Computed values

Crystal; Symmetry; Case; Method; Remark; Theoretical lowest direct band-gap energy E_dir [eV]; expt.
half-Heusler ZrPdGe; -; -; DFT (LDA); -; 1.204; -
(101̄0) K1 Na1 Rb1 Sb1 surface; No. 164; t_film = 14.6 Å; MS1; doubtful: the gap is so narrow that the bands may be crossed or inverted; 0.025; -
(101̄0) Cd6 S1 Se5 surface; No. 157; t_film = 6.4 Å; DFT-HSE06; -; 2.653; -
Sb6 Se2 Te7; No. 8; two-dimensional structure, number of layers: 2; HSE06+D3; -; 0.745; -
Ba1 Cu1 F1 S1; No. 129; -; DFT-HSE06; -; 2.826; band gap = 3.2 eV (optical measurement)
Ag2 I4 Te1; No. 87; -; optB88-vdW; -; 1.592; -
Rb2AgNbS4; -; (010) film, about 14 Å thick, with O for the outermost S; HISS+SOC; -; 3.473; -
(100) S1 Sn1 surface; No. 87; t_film = 11.1 Å; HISS; -; 2.371; bulk S1 Sn1 (alpha-S1 Sn1, orthorhombic Pnma): smallest direct gap = 1.3 eV (single crystal, 300 K, spectroscopic ellipsometry)
MgCdSSe; Pmc21; -; DFT-PBEsol; -; 1.749; -
(110) Cd1 Sn4 Te5 surface; No. 79; t_film = 7.0 Å; DFT-HSE06; -; 1.279; -
Ga2 In4 Se3 Te3; No. 8; two-dimensional structure, 1 layer thick; DFT (LDA); -; 1.108; -
(101̄0) Ca1 Pb2 Te3 surface; No. 164; t_film = 11.8 Å; HISS; -; 1.536; -
As1 Fr1 Na2 S4; No. 121; -; HISS; -; 3.871; -
Ba2Se3; P-1; (010) surface, 19.6 Å film; optB88-vdW; -; 1.570; -
SrAl2Te4; -; (100) film, about 12 Å thick (on the ordered crystal's own axes), with S for the outermost Te; HSEsol; -; 2.757; -
InGa2As2Sb; Imm2; (100) surface, 8.4 Å film; HLE17; -; 1.244; -